Calculated properties

H2Cd2O3, neutral O vacancy (6-fold site) in a sheet, 28-atom cell
functional: HISS
E_vac − E_VBM: 2.3 eV

Ti2Co2Cu [P4/mbm], (1 0 0) surface plane, slab thickness = 6.7 Å
functional: DFT (LDA)
remark: doubtful: it includes the strain energy of another functional's geometry
surface energy: 2.8 J m-2

Mg3In2Ga, (010) film, about 14 Å thick ({110} on the underlying tetragonal axes)
functional: DFT (PBEsol)
workfunction: 3.9 eV

Y2Pd3AgAl4 [C222], In at the Pd position (InPd) (4-fold site), on 1 of 9 sublattice sites
functional: hybrid DFT (HSE06)
remark: doubtful: it includes the strain energy of another functional's geometry
ΔE_sub: 1.0 eV

1T-TiSe2 [P-3m1], Re substituting for Ti, 11.1% Re
functional: rVV10
remark: doubtful
total spin magnetic moment of the cell: 0.965 Bohr magnetons
maximum site-projected spin moment: 0.566 Bohr magnetons

MgCdZnTe3 [Cm], (010) surface, 8.9 Å film
functional: mBEEF
conduction band minimum below the vacuum level: 3.5 eV

CrIr5 [Amm2]
functional: DFT (PBEsol)
remark: without LO-TO splitting
ω_max(Γ): 267 cm-1

NpIn3 [Pm-3m]
functional: DFT (r2SCAN)
maximum site-projected spin moment: 3.944 Bohr magnetons
experiment: ordered moment = 1.5 μB (for Np, 4 K, Mössbauer spectroscopy)

MgSc2TaN4 [P2/m], Mo at the Ta position (MoTa), on 1 of 4 sublattice sites
functional: vdW-DF2
ΔE_sub: 1.8 eV

In4NPAs2 [Pmm2], Al substituting for In (next to 1 N), 1 in 16
functional: DFT (r2SCAN)
a-axis lattice constant: 4.066 Å
lattice constant b: 8.175 Å
lattice parameter c: 5.691 Å
mean distance between the dopant and the closest atom: 1.895 Å
atomic volume change ΔΩ/Ω0: -1.641 %

Ba4SbI5 [C2/m], (1 0 0) surface plane, slab thickness = 10.1 Å
functional: DFT (r2SCAN)
E_vac − E_VBM: 4.2 eV

Y3Te2Se [I4/mmm], (110) surface, 11.8 Å film
functional: r2SCAN+SOC
remark: doubtful: it includes the strain energy of another functional's geometry
surface energy: 0.4 J m-2

RbNbAsO5Cl [P4/nmm], (1 0 0) surface plane, slab thickness = 13.4 Å
functional: hybrid DFT (HSE06)
surface energy: 0.4 J m-2

Th2S2SeH2, As at the Se position (AsSe) in a sheet, on 1 of 4 sublattice sites
functional: LDA (VWN)
total spin magnetic moment of the cell: 1 Bohr magnetons
maximum site-projected spin moment: 0.257 Bohr magnetons

RaCd2Sb2 [P-3m1]
functional: OFR2
remark: doubtful: it includes the strain energy of another functional's geometry
formation energy from the elements: -0.6 eV/atom

Ga5AlAs2Sb4 [Pm], Sn substituting for Al, 1 in 4
functional: hybrid DFT (HSE06)
remark: doubtful
ΔE_sub: 1.2 eV